First-principles data

MgTa2O6 [P42/mnm] by HSE06 -> theoretical largest Eg near the Fermi energy 4.373 eV, theoretical HOMO-LUMO gap 4.373 eV [experiment: optical gap 4.28 eV (at an unstated temperature, from the absorption edge in transmission, on a single crystal)]
Ga3PAsSb [P-4m2] by TASK -> theoretical largest Eg near the Fermi energy 1.171 eV, theoretical HOMO-LUMO gap 1.171 eV
barium ruthenium nitride Ba₂RuN₂ [I4/mmm], Lu-for-Ba substitution, 1/10 substitution by HSE06 -> theoretical largest Eg near the Fermi energy 0.466 eV, theoretical HOMO-LUMO gap 0.000 eV
Sr₂CuO₂Br [R3̄m], I-for-Br substitution, 1/4 substitution by HLE17 -> theoretical largest Eg near the Fermi energy 3.502 eV, theoretical HOMO-LUMO gap 3.502 eV
dimagnesium silicate [P3̄m1], Be-for-Si substitution, 1/6 substitution by r2SCAN-L -> theoretical largest Eg near the Fermi energy 4.853 eV, theoretical HOMO-LUMO gap 0.000 eV [experiment: undoped Mg2SiO4 (forsterite, Pnma): band gap 8.7 eV (300 K, normal-incidence specular reflectance)]
In₂Al₄P₅As [P3m1], neutral P vacancy (site 5 of 5), supercell size: 48 atoms by HSE06 (remark: doubtful) -> theoretical largest Eg near the Fermi energy 0.639 eV, total magnetization of the cell 0.500 μ_B, largest atomic spin magnetic moment 0.065 μ_B
Al2NP [Pmc21], O substituting for N, 1 in 16 by PBEsol -> theoretical largest Eg near the Fermi energy 0.430 eV, theoretical HOMO-LUMO gap 0.000 eV
molybdic oxide-II, Ge-for-Mo substitution, 1/8 substitution by HSE12s -> theoretical largest Eg near the Fermi energy 2.959 eV, theoretical HOMO-LUMO gap 2.959 eV, total magnetization of the cell 2 μ_B, largest atomic spin magnetic moment 1.064 μ_B [experiment: undoped MoO3 (Pnma): band gap 2.8 eV (powder, diffuse reflectance)]
hexagonal perovskite barium nickel trioxide by HSE06 -> theoretical largest Eg near the Fermi energy 3.331 eV, theoretical HOMO-LUMO gap 3.331 eV
Al5P4As [Cm], neutral Al vacancy (site 1 of 5), 50-atom cell by DD-r2SCANH (remark: doubtful: the run may have ended in a false, metastable or unconverged electronic or spin state) -> theoretical largest Eg near the Fermi energy 1.030 eV, total magnetization of the cell 1 μ_B, largest atomic spin magnetic moment 0.293 μ_B
Ga4PAs2Sb [P-42m], Se substituting for As, 1 in 8 by HSE06 -> theoretical largest Eg near the Fermi energy 0.758 eV, theoretical HOMO-LUMO gap 0.000 eV
KZnP [P-6m2], Hg substituting for Zn, 7.14% Hg by TPSSh (remark: doubtful: the k-mesh, or the interpolation on it, may be too coarse) -> theoretical largest Eg near the Fermi energy 1.415 eV, theoretical HOMO-LUMO gap 1.415 eV
alpha-PbO2-type germanium oxide, Mg-for-Ge substitution, 1/8 substitution by DD-r2SCANH -> theoretical largest Eg near the Fermi energy 2.571 eV, total magnetization of the cell 2 μ_B, largest atomic spin magnetic moment 0.624 μ_B [experiment: undoped GeO2 (amorphous): optical gap 5.63 eV]
copper titanium oxide CuTi₂O₅ [C2/c], neutral Cu vacancy, supercell size: 32 atoms by PBEsol -> theoretical largest Eg near the Fermi energy 1.148 eV, theoretical HOMO-LUMO gap 0.000 eV
Y2H2ClI3 [P3m1], neutral I-on-Cl antisite, 32-atom cell by HSE06+D3(BJ) -> theoretical largest Eg near the Fermi energy 3.817 eV, theoretical HOMO-LUMO gap 3.817 eV
lead titanium tin oxide PbTi₂SnO₆ [Amm2], Zr-for-Ti substitution, 1/8 substitution by DD-RSH-CAM -> theoretical largest Eg near the Fermi energy 3.502 eV, theoretical HOMO-LUMO gap 3.502 eV
CsAsH₂ [Cm], neutral As vacancy, supercell size: 48 atoms by TPSSh (remark: doubtful: the k-mesh, or the interpolation on it, may be too coarse) -> theoretical largest Eg near the Fermi energy 2.083 eV
MgO₈Cl₂ [P2₁/c] by HSE06 -> theoretical largest Eg near the Fermi energy 7.957 eV, theoretical HOMO-LUMO gap 7.957 eV
c-boron monophosphide, Cd-for-B substitution, 1/27 substitution by HSE06 -> theoretical largest Eg near the Fermi energy 1.198 eV, theoretical HOMO-LUMO gap 0.000 eV [experiment: undoped BP (F-43m): band gap 2.0 eV (300 K)]
Cd₂ZnS₂Te [P3m1], neutral Cd vacancy (site 1 of 4), supercell size: 36 atoms by r2SCAN -> theoretical largest Eg near the Fermi energy 1.202 eV, theoretical HOMO-LUMO gap 0.000 eV
indium aluminum nitride InAlN₂ [Pmm2], Sc-for-In substitution (site 1 of 2), 1/12 substitution by GW (G0W0 from PBEsol) -> theoretical largest Eg near the Fermi energy 1.864 eV, theoretical HOMO-LUMO gap 1.864 eV [experiment: Al0.5In0.5N (alloy, wurtzite, P63mc): optical gap 2.56 eV (film, sputtered on sapphire, degenerate n-type 10^20-10^21 cm-3, Burstein-Moss shifted)]
FrLiPo [P4/nmm], neutral Fr vacancy, supercell size: 24 atoms by HSE06 -> theoretical largest Eg near the Fermi energy 1.932 eV, theoretical HOMO-LUMO gap 0.000 eV
pyroxene-type BiGaO₃, Al-for-Ga substitution, 12.5% Al doping by HSE06 -> theoretical largest Eg near the Fermi energy 3.196 eV, theoretical HOMO-LUMO gap 3.196 eV
beta-TaNO [P2₁/c], Ru-for-Ta substitution, 1/8 substitution by HSE06 (remark: doubtful) -> theoretical largest Eg near the Fermi energy 1.549 eV [experiment: undoped TaNO (P21/c): band gap 2.5 eV (approximate value)]